Computed values

* Ca4BiBr5 in Cmmm: r2SCAN+rVV10 volume per atom 32.9 Å³ per atom
* CuN3 in Cmcm: r2SCAN+rVV10 volume per atom 12.1 Å³ per atom
* Mn2O11Rb2Se2 in R3: r2SCAN+U volume per atom 16.3 Å³ per atom
* GeTe in Pnma: r2SCAN+D4 volume per atom 28.7 Å³ per atom [experiment: GeTe (Fm-3m): volume 26.81 Å³/atom (diffraction)]
* EuN2O3P2 in C2: DFT-r2SCAN volume per atom 12.7 Å³ per atom
* ClI3Pt in Cc: r2SCAN+rVV10 volume per atom 33.3 Å³ per atom
* α-MnNaO2: r2SCAN+rVV10 volume per atom 10.6 Å³ per atom [experiment: volume 10.70 Å³/atom (diffraction)]
* Co3Ni2Zn in P4/mmm: DFT-r2SCAN volume per atom 11.0 Å³ per atom
* Ti3NbH6 in R-3m: DFT-PBE volume per atom 8.6 Å³ per atom
* HgAl2S4 in I-4: HSEsol volume per atom 22.1 Å³ per atom [experiment: volume 22.07 Å³/atom (diffraction)]
* LiFe7N2 in I4/mmm: DFT-r2SCAN volume per atom 10.8 Å³ per atom
* LiMnO3 in Cc: DFT-r2SCAN volume per atom 8.6 Å³ per atom
* ILuO in P4/nmm: r2SCAN+rVV10 volume per atom 22.5 Å³ per atom [experiment: volume 22.80 Å³/atom (293 K, diffraction)]
* As2B2Hf8Te5 in R-3m: r2SCAN+rVV10 volume per atom 21.4 Å³ per atom
* ThMnNi4 in P-6m2: DFT-r2SCAN volume per atom 14.4 Å³ per atom
* Fe3Li2Ni9P7 in P-6: DFT-PBEsol volume per atom 11.3 Å³ per atom
* Cl2IRb in R-3m: DFT-r2SCAN volume per atom 33.8 Å³ per atom
* Hf8Pd11 in C2/m: DFT-r2SCAN volume per atom 18.1 Å³ per atom
* CuK4O4 in C2/m: DFT-r2SCAN volume per atom 17.7 Å³ per atom
* F4MnNi in P2/c: r2SCAN+U volume per atom 11.9 Å³ per atom
* BFe2Ge3V3 in P63/mcm: DFT-PBEsol volume per atom 11.8 Å³ per atom
* CoFe2O4 in R3m: DFT-r2SCAN volume per atom 10.4 Å³ per atom
* Li4O4Sn in C2/m: DFT-PBEsol volume per atom 10.4 Å³ per atom
* Mn7Ni2Sb8 in Cm: DFT-r2SCAN volume per atom 20.2 Å³ per atom
* LaScSe3 in Cmcm: r2SCANh volume per atom 25.3 Å³ per atom
* CsS3Ta in Cmc21: r2SCAN+rVV10 volume per atom 27.9 Å³ per atom
* As2Co2Eu in I4/mmm: DFT-r2SCAN volume per atom 16.8 Å³ per atom
* cubic Tl2SiF6 in Fm-3m: DFT-HSE06 volume per atom 17.9 Å³ per atom
* Au4Br3Cl in Imm2: r2SCAN+D4 volume per atom 27.4 Å³ per atom
* O3SSr in R3m: DFT-r2SCAN volume per atom 15.0 Å³ per atom
* Br6NaSb in R-3: DFT-r2SCAN volume per atom 32.3 Å³ per atom
* Cl7CrLiMo in Pc: DFT-r2SCAN volume per atom 27.4 Å³ per atom